First-principles data

1. MnSeF (P3m1): r2SCAN+rVV10 unit-cell parameter a 3.376 Å, c lattice constant 5.303 Å, D_calc 4.850 g cm⁻³, mean nearest-neighbour distance 2.275 Å, smallest first-neighbour distance of fluorine 2.160 Å, distance from fluorine to the furthest atom in its first coordination sphere 2.160 Å
2. Cd3SSe2 (P31m): r2SCAN volume per atom 27.7 A^3/atom
3. sodium zirconate (C2/c): r2SCAN+D3(BJ) volume per atom 14.7 A^3/atom
4. KAgF2 (R-3m): r2SCAN E_f -2.00 eV atom⁻¹
5. Cs2TaSBr5 (I4mm): r2SCAN+rVV10 volume per atom 33.2 A^3/atom
6. Mn2Fe2N (P4/mmm): HISS net magnetization 2.67 μB/atom
7. ramsdellite TiO2 (Pnma), +2.4% biaxial strain in the (100) plane, other dimensions held: r2SCAN+D3(BJ) calculated E_g^dir 2.953 eV; vs expt.: unstrained TiO2 (anatase, I41/amd): smallest direct gap 3.5 eV
8. SrZrAu2Zn2 (P-3m1): HSE06 calculated band gap 0.00 eV
9. α-cristobalite silica, +2% axial strain in the [001] direction: HSE06 unit-cell parameter a 5.079 Å, c lattice constant 7.225 Å, D_calc 2.142 g cm⁻³, mean nearest-neighbour distance 1.609 Å, smallest first-neighbour distance of oxygen 1.609 Å, distance from oxygen to the furthest atom in its first coordination sphere 1.609 Å; vs expt.: unstrained SiO2 (cristobalite, P41212): density 2.26 g/cm³ (X-ray density, phase in fly ash sintered at 1200 C, X-ray diffraction); unstrained SiO2 (low cristobalite, P41212): a = 4.973, c = 6.927 Å (from used silica brick, X-ray diffraction)
10. BiSbS2Te (Cm): HSE06+D3(BJ) (remark: doubtful: the cell and its end members may not have kept one structure) E_mix (ref. Bi2S2Te and Sb2S2Te, both R3m) -0.027 meV per atom
11. PbHg5S2Te4 (P3m1), on the lattice of CdHg5S2Te4: r2SCAN (remark: without LO-TO splitting) highest optical phonon frequency at Γ 257 cm-1
12. Ga2Al2P3Sb (R3m), +6.75% shear strain between [0001] and [1-100]: PBEsol (remark: doubtful: differences from other cells or methods may come from unequal k-meshes, smearings or other settings; without LO-TO splitting) highest optical phonon frequency at Γ 432 cm-1
13. Pt2Mo-type VNi2, (010) biaxial strain, ε = +1.6%: OFR2 density of electronic states g(E) within roughly 0.2 eV on either side of the Fermi level 0.875 states/eV per atom, mean Fermi speed 3.281 10⁵ m/s
14. Hg4SSeTe2 (I-42m), under uniaxial strain of +2.4% in the [110] direction, other dimensions fixed: r2SCAN strain energy 3.838 meV per atom, axial stress under uniaxial loading (tensile positive) 1.610 GPa
15. calcium molybdate (P2_1/c): r2SCAN (remark: without LO-TO splitting) highest optical phonon frequency at Γ 974 cm-1; vs expt.: CaMoO4 (I41/a): highest zone-centre phonon 879 cm⁻¹ (spontaneous Raman)
16. Sc2AgP2O (C2/m): HSE06 calculated band gap 0.00 eV
17. Ga3Al2N4P (Cm), (010) biaxial strain, ε = -1%: r2SCAN volume per atom 12.2 A^3/atom
18. Al3NAs2 (I-4m2): PBEsol volume per atom 17.7 A^3/atom
19. GaAlBSb3 (Imm2): MN15-L (remark: doubtful: the gap is so narrow that the bands may be inverted) harmonic average of the effective mass of holes over crystal directions 0.157 m0
20. CuSnSbTe (R3m): PET-MAD-S 1.6 (machine-learned potential) Voigt–Reuss–Hill shear modulus 18.20 GPa, E_Hill 48.29 GPa, C11 76.12 GPa, C12 32.24 GPa, C13 28.99 GPa, C33 86.18 GPa
21. HfTiTe4 (Imm2): r2SCAN (remark: doubtful: the cell's symmetry or starting geometry may have kept it from a lower structure) mean nearest-neighbour distance 2.791 Å
22. Rb2CdF2Cl2 (I4/mmm): r2SCAN+D4 lowest optical-branch frequency at the BZ center (negative for an imaginary mode) 56.13 cm-1, ε_∞ (isotropic average) 2.520, mean long-wavelength refractive index 1.587, birefringence (n_e − n_o) 0.049
23. TaNbO2Br4I2 (Cm), -0.8% axial strain in the [001] direction: rVV10 lowest optical-branch frequency at the BZ center (negative for an imaginary mode) -91.05 cm-1
24. NbMoAs2 (Imm2): r2SCAN+SOC volume per atom 16.8 A^3/atom